Computed values

Formula  Space group  Functional  Result  experiment
Rh2ZrO5  No. 2  r2SCAN  net magnetic moment 0.00 μB/atom  -
fergusonite lanthanum niobate  No. 15  HSE06  computed least direct gap 5.43 eV  band gap = 4.35 eV (monoclinic fergusonite, powder, UV-vis diffuse reflectance)